Computed values

PBEsol gives TiRu2Al [P4/mmm] a phonon-limited resistivity at 300 K of 10.6 μΩ cm.
PBEsol predicts that NbSiAs [P4/nmm] (+2% biaxial strain in (001), no Poisson relaxation) (remark: doubtful) has a phonon-limited resistivity at 300 K of 48.8 μΩ cm. As measured, unstrained NbSiAs (P4/nmm) has a resistivity of 410 μΩ cm (300 K).
PBEsol gives ZrNbCN [P3m1] a phonon-limited resistivity at 300 K of 20.5 μΩ cm.
r2SCAN gives Mo [Im-3m] a phonon-limited resistivity at 300 K of 5.4 μΩ cm. In the lab, it shows a resistivity of 5.3 μΩ cm (295 K, bulk pure metal).